DFT (PBE) predicts that PbSi3C4 in P3m1 has a calculated density of 5.713 g/cm3, a mean nearest-neighbor separation of 1.922 Å, a lattice constant a of 3.249 Å, a unit-cell edge length c of 10.79 Å and a Pb-site bond length averaged over the 4 nearest neighbours of 2.191 Å.
PET-MAD-S 1.6 (machine-learned potential) gives inverse spinel Mg2SnO4 in Imma a cell volume per atom of 12 Å³ per atom.
SCAN gives tetragonal BaTiO3 (at 4 GPa) a cell volume per atom of 13 Å³ per atom. Experimentally, BaTiO3 (P4mm) at ambient pressure has a volume of 12.81 Å³/atom (298 K, diffraction).
DFT (PBEsol) gives ZrSnO4 in No. 65 a lowest optical phonon frequency at Γ (imaginary shown as negative) of 118.3 cm^-1 and a mean electronic dielectric constant ε∞ of 4.724.
TPSS gives KYCu2O4 in Amm2 a density of states N(E) averaged over approximately EF ± 0.2 eV of 0.255 states/eV per atom and an electron spin polarization in an energy window around EF of 23.16 %.
DFT (PBE) predicts that cementite (Fe3C) in Pnma (-2% uniaxial strain along [001]) has a density of states N(E) averaged over approximately EF ± 0.4 eV of 0.860 states/eV per atom, an electron spin polarization in an energy window around EF of -17.55 %, a maximum spin magnetic moment on a single atom of 2.003 μB, an E(ε) − E(0) of 2.787 meV/atom and a σ_uniaxial (tensile > 0) of -4.104 GPa.
DFT (PBEsol) predicts that CoAgCu2Al6 in No. 156 (-1.6% uniaxial strain along [0001]) (remark: doubtful) has an E(ε) − E(0) of 3.072 meV/atom.
GFN1-xTB (tight binding) predicts that 2H-SiC in No. 186 (started as wurtzite) has an E − E(R3m) of 25.33 meV/atom.
r²SCAN+D3(BJ) predicts that GaBNAs in P-6m2 has a lattice constant a of 3.267 Å, a unit-cell edge length c of 7.573 Å, a calculated density of 4.019 g/cm3, a mean nearest-neighbor separation of 1.886 Å, a shortest B nearest-neighbour distance of 1.886 Å and a maximum first-shell bond length around boron of 1.886 Å.
rigid-ion Morse (force field) gives Mg2ZrO4 in No. 74 a compression modulus of 145 GPa.
DFT (PBEsol) predicts that klockmannite CuSe in No. 194 (-2.4% biaxial strain in the (0001) plane) has a density of states N(E) averaged over approximately EF ± 0.4 eV of 0.274 states/eV per atom.
DFT (PBEsol) predicts that beta-tridymite SiO2 (+2% biaxial strain in the (0001) plane, other dimensions held) has a calculated direct band gap of 5.242 eV. In experiments on unstrained SiO2 (P42/mnm), the optical gap is 8.75 eV (single crystal, 290 K, optical absorption threshold).
DFT (PBE) gives HgMnSi in No. 216 (on the lattice of AuMnSi) (remark: without LO-TO splitting) a highest Γ-point phonon frequency of 245 cm^-1.
DFT (PBE) gives Sc3Zn2InO8 in No. 8 (+1.5% biaxial strain in the (010) plane, other dimensions held) an average electron effective mass of 0.32 m_0.
DFT-LDA predicts that K2O in No. 225 has a compression modulus of 38 GPa.
PBE+D3(BJ) gives WMo2ReS8 in No. 25 (-1.5% uniaxial strain along [001]) (remark: doubtful: the average over energy may be far from the value at the Fermi level itself, and can even change the other way) a density of states N(E) averaged over approximately EF ± 0.4 eV of 0.241 states/eV per atom.
DFT (PBE) predicts that SrC2-II in C2/c has a lowest optical phonon frequency at Γ (imaginary shown as negative) of 51.31 cm^-1, a mean electronic dielectric constant ε∞ of 3.536 and a mean long-wavelength refractive index of 1.881.
DFT (PBEsol) predicts that SnSiC2 in No. 25 (remark: doubtful: the k-mesh, or the interpolation on it, may be too coarse) has a density of states N(E) averaged over approximately EF ± 0.2 eV of 0.336 states/eV per atom.
PET-OMAD-S (machine-learned potential) predicts that In3AlSb4 in No. 8 has a cell volume per atom of 33 Å³ per atom.
DFT-LDA gives MnSi2 in No. 139 a formation enthalpy of -0.4 eV/atom.
DFT (PBEsol) gives a freestanding sheet of Cr4S3OBr4 (+0.5% biaxial strain in its plane) a mean nearest-neighbor separation of 2.288 Å, a vertical distance between the top and bottom atoms of 5.582 Å, a shortest O nearest-neighbour distance of 2.064 Å and a maximum first-shell bond length around oxygen of 2.165 Å.
DFT (PBE) gives rorisite (CaFCl) in P4/nmm (at 10 GPa) a calculated Eg of 5.4 eV.
r2SCAN meta-GGA gives Ge3Si7 in No. 8 (+4.5% shear strain between [001] and [010]) an E(ε) − E(0) of 7.825 meV/atom and a tangential stress of 2.670 GPa.
DFT (PBEsol) gives brannerite CdV2O6 (+2% biaxial strain in the (010) plane) a lattice constant a of 9.564 Å, a b of 3.496 Å, a unit-cell edge length c of 7.090 Å, a calculated density of 4.730 g/cm3, a mean nearest-neighbor separation of 1.781 Å and a shortest V nearest-neighbour distance of 1.671 Å. Experiment gives CdV2O6 (C2/m) a = 9.37, c = 6.955 Å (powder X-ray diffraction, on the paper's own axes). Experiment gives unstrained CdV2O6 (C2/m) a density of 4280 kg/m³.